Computed values

Crystal & Space group & System & observed & Theory & Remark & Result \\
\hline
Fe2PtNi9 & P4/mmm & +3% biaxial strain in the (001) plane & - & EAM (force field) & - & volume 11.3 Å³/atom \\
ZrTa3Si4 & Pmmm & on the lattice of NbTa3Si4 & - & r²SCAN & - & mean distance to the nearest neighbour 2.582 Å; mean distance from the Zr site to its 12 nearest neighbours 2.841 Å \\
Al3 Ga1 O6 & R3 & - & - & PBEsol & - & volume 8.8 Å³/atom \\
Cd3 Mg2 S1 Te4 & Cm & - & - & PBE & - & volume 33.0 Å³/atom \\
TaNbP4 & Cm & +3.6% uniaxial strain along [100] & - & PET-MAD-S 1.6 (machine-learned potential) & - & energy relative to the unstrained cell 15.48 meV/atom; uniaxial stress, positive in tension 8.409 GPa \\
Sr2ZrPbO6 & P4/mmm & - & - & PBEsol & - & calculated smallest direct gap 1.021 eV \\
W2Ag & P-3m1 & - & - & PBE & - & resistivity times mean free path, ρλ (in the basal plane) 9.452 10⁻¹⁶ Ω m²; resistivity times mean free path, ρλ (along c) 8.015 10⁻¹⁶ Ω m² \\
HgZnS2 & P63mc & +1.5% uniaxial strain along [1-100] & - & r²SCAN & - & mean electron effective mass 0.10 m_e \\
tungsten triselenide & P$\bar{4}$2$_{1}$m & - & - & PBE+D3(BJ) & - & lowest optical phonon at the zone centre (negative if imaginary) -53.24 cm⁻¹ \\
TiSi3C4 & P-4m2 & -1.2% uniaxial strain along [001] & - & GFN1-xTB (tight binding) & - & volume 11.3 Å³/atom \\
tetragonal Ba122 & - & under biaxial strain of +1.2% in the (001) plane & - & PBEsol & - & density of states within about 0.2 eV of the Fermi level 0.623 states/eV per atom; energy relative to the unstrained cell 1.874 meV/atom; mean in-plane stress, positive in tension 1.493 GPa \\
gallium phosphide & R$\bar{3}$m & under biaxial strain of +0.75% in the (0001) plane & unstrained GaP (F-43m): smallest direct gap = 2.78 eV (E0 end point of the alloy series) & HSE06@PBE & - & calculated smallest direct gap 1.893 eV \\
Cl1 Cu4 I3 & Cm & - & - & HSE03 & - & calculated smallest direct gap 2.095 eV \\
Hf1 S8 Ti2 Zr1 & Cmm2 & - & - & PBE & - & longest distance from S to its first shell of neighbours 2.599 Å \\
Pd2Fe3 & I4/mmm & - & - & EAM (force field) & - & bulk modulus 173 GPa \\
Hf1 Pt1 S2 Se2 & P3m1 & +2% uniaxial deformation along [1$\bar{1}$00] & - & r2SCAN+D3(BJ) & - & lattice constant a 3.698 Å; lattice constant c 23.08 Å; density 7.326 g/cm³; mean distance to the nearest neighbour 2.508 Å; shortest distance from S to its first shell of neighbours 2.425 Å; longest distance from S to its first shell of neighbours 2.549 Å \\
Be1 Cl1 Mn1 Sb1 & Cm & - & - & rev-vdW-DF2 & - & formation energy -0.17 eV/atom \\
Hg1 Se1 Te1 Zn1 & R3m & +2% uniaxial deformation along [11$\bar{2}$0] & - & r²SCAN & - & volume 29.1 Å³/atom \\
vanadium monosulfide & P$\bar{6}$m2 & - & - & r²SCAN & - & density of states within about 0.2 eV of the Fermi level 0.731 states/eV per atom; mean Fermi velocity 3.545 10⁵ m/s \\
Ge1 La1 Pb1 Pt2 & Pmm2 & - & - & LDA & doubtful: it includes the strain energy of another functional's geometry & formation energy -0.72 eV/atom \\
Fe5Ni3 & C222 & +1% biaxial strain in the (001) plane & - & PBEsol & - & lattice constant a 4.978 Å; lattice constant b 7.247 Å; lattice constant c 4.907 Å; density 8.543 g/cm³; mean distance to the nearest neighbour 2.436 Å; shortest distance from Ni to its first shell of neighbours 2.419 Å \\
Al2 As1 P1 & P3m1 & - & - & PBE+D4 & - & volume 21.5 Å³/atom \\
Mo1 S8 Sn2 V1 & C2/m & - & - & PBEsol & - & volume 21.4 Å³/atom \\
As1 I1 Mg1 Zn1 & P3m1 & - & - & PBEsol & - & volume 29.4 Å³/atom \\